DFT results

compound; space group; case; theory; remark; result; measured
tetragonal intermetallic PtNi3Al4; P4/mmm; +2% biaxial strain parallel to (100); DFT-PBEsol; -; density of states N(E) averaged over approximately EF ± 0.2 eV 0.420 states/eV per atom; -
tetragonal perovskite SrRuO3; I4/mcm; -3% biaxial strain parallel to (001); LAK; -; "density of states N(E) averaged over approximately EF ± 0.2 eV 0.257 states/eV per atom; spin polarization near the Fermi level -82.47 %; maximum local spin moment 1.465 μ_B"; unstrained SrRuO3 (Pnma): ordered moment 1.4 μB (for Ru, neutron powder diffraction)
HfSe2; -; sheet, on the lattice of NbSe2; DFT (LDA); -; density of states N(E) averaged over approximately EF ± 0.2 eV 0.277 states/eV per atom; -
orthorhombic Ni2GeSi; Pmm2; -; DFT-PBE; -; "density of states N(E) averaged over approximately EF ± 0.2 eV 0.476 states/eV per atom; avg. Fermi velocity vF 5.227 10⁵ m/s"; -
cubic titanium silicide (TiSi2); Fm-3m; -; DFT-r2SCAN; -; "density of states N(E) averaged over approximately EF ± 0.2 eV 0.696 states/eV per atom; avg. Fermi velocity vF 5.192 10⁵ m/s; spin polarization near the Fermi level 29.45 %; maximum local spin moment 0.522 μ_B"; -
KSnO3; P4mm; +5.4% shear strain between [100] and [001]; DFT-PBEsol; -; "density of states N(E) averaged over approximately EF ± 0.2 eV 0.960 states/eV per atom; strain energy 3.305 meV per atom; τ 1.189 GPa"; -
monoclinic intermetallic TaW5; P2/m; -; DFT (LDA); -; density of states N(E) averaged over approximately EF ± 0.2 eV 0.378 states/eV per atom; -
rhombohedral niobium molybdenum nitride (NbMoN2); R-3m; -; DFT-r2SCAN; -; "density of states N(E) averaged over approximately EF ± 0.2 eV 0.661 states/eV per atom; avg. Fermi velocity vF 5.440 10⁵ m/s"; -
B2 MgY; -; -; DFT-PBEsol; -; "density of states N(E) averaged over approximately EF ± 0.2 eV 1.273 states/eV per atom; avg. Fermi velocity vF 2.983 10⁵ m/s"; -
hexagonal zinc tin nitride (ZnSnN2); P-6m2; -; PBE+D3(BJ); -; density of states N(E) averaged over approximately EF ± 0.2 eV 0.203 states/eV per atom; -
orthorhombic palladium gold germanide (PdAuGe2); Pmn2_1; -; DFT-r2SCAN; -; density of states N(E) averaged over approximately EF ± 0.2 eV 0.370 states/eV per atom; -
tetragonal GeGa2Se2Te2; I-4m2; -; DFT-PBEsol; -; density of states N(E) averaged over approximately EF ± 0.2 eV 0.451 states/eV per atom; -
tetragonal Hf5CN4; I4/mmm; -; DFT-PBEsol; -; density of states N(E) averaged over approximately EF ± 0.2 eV 0.286 states/eV per atom; -
rhombohedral SnSi4CGe4; R3m; pressurized to 6 GPa; DFT (LDA); doubtful; density of states N(E) averaged over approximately EF ± 0.2 eV 0.151 states/eV per atom; -
orthorhombic intermetallic WRuIrCo; Pmmm; uniaxial [100] strain of +1.5%, laterally clamped; DFT-PBE; -; "density of states N(E) averaged over approximately EF ± 0.2 eV 0.533 states/eV per atom; avg. Fermi velocity vF 4.650 10⁵ m/s"; -
WReTe4; -; sheet; DFT-r2SCAN; -; density of states N(E) averaged over approximately EF ± 0.2 eV 0.300 states/eV per atom; -
tetragonal Cs2CuSbBr6; P4/mmm; -; WC; doubtful; density of states N(E) averaged over approximately EF ± 0.2 eV 0.181 states/eV per atom; -
cubic SrVO3; Pm-3m; -1.5% biaxial strain in the (110) plane; PW91; -; density of states N(E) averaged over approximately EF ± 0.2 eV 0.330 states/eV per atom; -
orthorhombic niobium tungsten oxide (NbWO4); Cmmm; -; DFT-PBE; -; density of states N(E) averaged over approximately EF ± 0.2 eV 0.480 states/eV per atom; -
trigonal vanadium selenide (VSe2); P-3m1; -; LDA (VWN); not the ground state; "density of states N(E) averaged over approximately EF ± 0.2 eV 0.788 states/eV per atom; avg. Fermi velocity vF 3.118 10⁵ m/s; maximum local spin moment 0.000 μ_B"; -
La2MnSiO6; P4/mmm; -; DFT-PBEsol; -; "density of states N(E) averaged over approximately EF ± 0.2 eV 0.209 states/eV per atom; spin polarization near the Fermi level -68.03 %; maximum local spin moment 3.020 μ_B"; -
hexagonal Na2AsF; P-6m2; pressurized to 5 GPa; MS2; -; density of states N(E) averaged over approximately EF ± 0.2 eV 0.126 states/eV per atom; -
tetragonal cadmium mercury oxide (CdHgO2); P4/mmm; -; DFT-PBE; -; "density of states N(E) averaged over approximately EF ± 0.2 eV 0.170 states/eV per atom; avg. Fermi velocity vF 3.449 10⁵ m/s"; -
rhombohedral SnSSe; R3m; -; DFT (LDA); doubtful: it relaxed to a cell whose proportions differ from the given one's by over 8%; "density of states N(E) averaged over approximately EF ± 0.2 eV 0.299 states/eV per atom; avg. Fermi velocity vF 5.695 10⁵ m/s"; -
tetragonal neodymium palladium silicide (NdPd2Si2); I4/mmm; +2.4% biaxial strain parallel to (001); WC; -; "density of states N(E) averaged over approximately EF ± 0.2 eV 3.383 states/eV per atom; spin polarization near the Fermi level 83.10 %; maximum local spin moment 3.200 μ_B"; -
Ca3Ga; Fm-3m; -; DFT (LDA); -; "density of states N(E) averaged over approximately EF ± 0.2 eV 0.728 states/eV per atom; avg. Fermi velocity vF 3.865 10⁵ m/s"; -
B2 CdAg; -; -; DFT-PBE; -; density of states N(E) averaged over approximately EF ± 0.2 eV 0.262 states/eV per atom; -
cubic intermetallic Ba3Ca; Fm-3m; -; DFT (LDA); -; density of states N(E) averaged over approximately EF ± 0.2 eV 1.651 states/eV per atom; -
cubic intermetallic Na2InAl; F-43m; -; PBEsol+D3(BJ); -; "density of states N(E) averaged over approximately EF ± 0.2 eV 0.162 states/eV per atom; avg. Fermi velocity vF 6.207 10⁵ m/s"; -
orthorhombic molybdenum iron boride (MoFe2B4); Immm; uniaxial strain ε = +0.75% along [001]; LDA (VWN); -; "density of states N(E) averaged over approximately EF ± 0.2 eV 0.576 states/eV per atom; spin polarization near the Fermi level -59.15 %; maximum local spin moment 0.676 μ_B"; -
L12 MgAg3; -; -; PBEsol+SOC; -; "density of states N(E) averaged over approximately EF ± 0.2 eV 0.286 states/eV per atom; avg. Fermi velocity vF 12.51 10⁵ m/s"; -
rhombohedral magnesium iron oxide (MgFeO2); R-3m; -0.8% biaxial strain parallel to (0001); DFT-PBEsol; -; "density of states N(E) averaged over approximately EF ± 0.2 eV 0.385 states/eV per atom; avg. Fermi velocity vF 2.071 10⁵ m/s; spin polarization near the Fermi level -100 %; maximum local spin moment 3.485 μ_B; strain energy 1.363 meV per atom; half-trace of the in-plane stress tensor (compression negative) -2.541 GPa"; -